CH2N4 (P1): calculated and measured properties

Formation energy
- calculated, r2SCAN+D3(BJ): 0.149 eV/atom
- calculated, PET-OMAD-S+D3(BJ) (machine-learned potential): 0 eV/atom
- calculated, HSE06+D3(BJ): 0.145 eV/atom
- calculated, RPA@r2SCAN: 0.315 eV/atom
- calculated, PET-OMat-S+D3(BJ) (machine-learned potential): 0.045 eV/atom
- calculated, r2SCAN+rVV10: 0.152 eV/atom
- calculated, rVV10: 0.153 eV/atom
- calculated, rev-vdW-DF2: 0.109 eV/atom
- experiment: 236 kJ/mol, or 0.3494 eV/atom (formation enthalpy, quoted from the NIST WebBook)